DFT results

| Compound | Space group | System | measured | Functional | Remark | Result |
|---|---|---|---|---|---|---|
| Ca2YAg | P4mm | (110) surface plane, 10.3 Å film | - | optB88-vdW | - | workfunction 2.96 eV |
| ilmenite LiNbO3 | - | Ga(Li) center, 1 in 8 | undoped LiNbO3 (R3c): band gap 3.76 eV (powder, diffuse reflectance) | r²SCAN+D3(BJ)-ATM | - | theoretical largest gap near E_F 3.174 eV; theoretical gap between the highest occupied and lowest unoccupied levels 1.124 eV |
| SrMnTeO6 | P312 | neutral Sr(i) center, 27-atom cell, from the pure elements | - | r²SCAN | - | formation enthalpy -2.35 eV |
| LaInO | P4/nmm | (100) surface, 8.1 Å film | - | r²SCAN+D4 | doubtful | density of states N(E) averaged over approximately E_F ± 0.2 eV 0.591 states/eV per atom |
| Sc6PdSi2 | P31m | Bi(Si) center, 1 in 6 | - | HSE03 | doubtful: the cells may differ in a second way, such as a distortion that only some of them made, so their differences needn't come from the stated change | density of states N(E) averaged over approximately E_F ± 0.4 eV 0.889 states/eV per atom |
| WFe2Ni | I-4m2 | - | - | GGA-PBEsol | - | lowest optical phonon frequency at Γ (imaginary shown as negative) 179.0 1/cm |
| LaNi2Si2 | P4/nmm | (100) surface plane, 4.0 Å film | - | PET-MAD-S 1.6 (machine-learned potential) | - | E_surf 1.43 J/m2 |
| ordered YAs0.75Sb0.25 | Cmmm | S(As) center (site 1 of 2), 1 in 12 | - | r²SCAN | - | lattice parameter a 8.360 Å; lattice parameter b 11.82 Å; length of lattice vector c 4.172 Å; doped-site bond distance d_avg, averaged over the 6 nearest neighbours 2.899 Å; relative variation of the volume per atom -0.848 % |
| Ti4MoRu3 | P4/mmm | neutral V(Mo) center, 32-atom cell, from the pure elements | - | GGA-PBEsol | - | formation enthalpy 1.88 eV |
| GdScGe | I4/mmm | (100) surface plane, 6.3 Å film | - | GGA-PBEsol | - | mean nearest-neighbour (NN) spacing 2.883 Å; z_max − z_min of the slab's atomic positions 4.902 Å; shortest interatomic contact 2.761 Å |
| YTi2Rh3 | P4/mmm | (110) surface plane, 8.7 Å film | - | GGA-PBEsol | - | theoretical band gap 0.00 eV |
| Zr2Nb2C3 | C2/m | - | - | HSE | - | formation enthalpy -0.89 eV per atom |
| Hf3ZrTaS6Se4 | Cm | - | - | rev-vdW-DF2 | - | formation enthalpy -1.45 eV per atom |
| CaYO2Cl | C2/m | - | - | r²SCAN+D3(BJ)-ATM | - | average volume per atom 18.7 Å^3/atom |
| TaCr2S6 | P-31m | - | - | SCAN+rVV10 | - | density of states N(E) averaged over approximately E_F ± 0.4 eV 0.369 states/eV per atom; spin polarization ratio near the Fermi energy 66.69 %; maximum local spin moment 2.795 μB |
| thortveitite-type Mn2As2O7 | - | (110) surface plane, 5.2 Å film | - | BLYP+U | not the ground state | maximum local spin moment 4.617 μB |
| HfZrMoZn | F-43m | (110) surface plane, 7.0 Å film | - | HSE | - | theoretical band gap 0.00 eV |
| Mg3La4Ge | P4/mmm | (110) surface plane, 5.6 Å film | - | HSE12s | - | workfunction 3.33 eV |
| Sb3AsTe3 | C2/m | neutral V(Te) center (site 2 of 3), 42-atom cell | - | r²SCAN+D3(BJ) | - | density of states N(E) averaged over approximately E_F ± 0.4 eV 0.230 states/eV per atom |
| NiPtTe10 | C2/m | - | - | SevenNet-l3i5 (machine-learned potential) | - | K_0 15 GPa |
| Mo4S5Se2Te | Pm | 2D sheet, 2 layers | - | r²SCAN+D3(BJ) | - | cleavage energy 0.47 J/m2 |
| PtPd3Bi8 | R-3 | (0001) surface plane, 7.8 Å film | - | HSE | - | theoretical band gap 0.00 eV |
| TiTaN | P3m1 | Zr substituting for Ti, 16.7% Zr | - | HSE | - | density of states N(E) averaged over approximately E_F ± 0.4 eV 0.242 states/eV per atom |
| Cu4ZnCdGe2S2Se6 | Cm | - | - | GGA-PBEsol | - | average volume per atom 21.2 Å^3/atom |
| Cu2O | Cmcm | (100) surface, 3.7 Å film | bulk Cu2O (cuprite, Pn-3m): band gap 2.1 eV | HSE | - | theoretical band gap 2.16 eV |
| Au2AgZn | P4/mmm | (110) surface plane, 10.4 Å film | - | HSE | doubtful | workfunction 4.47 eV |
| Hf10VSnSb4 | C2 | - | - | SCAN+rVV10 | - | density of states N(E) averaged over approximately E_F ± 0.4 eV 0.757 states/eV per atom |
| Ti3WAl2C2 | P3m1 | - | - | MS-B86bl | - | density of states N(E) averaged over approximately E_F ± 0.2 eV 0.346 states/eV per atom |
| Cu4Zn5 | I4/mmm | (110) surface plane, 11.2 Å film | - | SCAN+rVV10 | - | workfunction 4.62 eV |
| PbMn2Br6 | - | I(Br) center (next to 3 Mn) in a sheet, 1 in 18 | - | HSE03 | - | theoretical largest gap near E_F 3.880 eV; theoretical gap between the highest occupied and lowest unoccupied levels 3.880 eV; total spin magnetic moment of the cell 30 μB; maximum local spin moment 4.573 μB |
| Hg3SSe2 | Cc | In(Hg) center (site 3 of 3), 1 in 18 | - | HSE | - | theoretical gap between the highest occupied and lowest unoccupied levels 0.000 eV |
| CaAuSb | P6_3mc | (10-10) surface plane, 12.1 Å film | - | GGA-PBEsol | - | theoretical band gap 0.00 eV |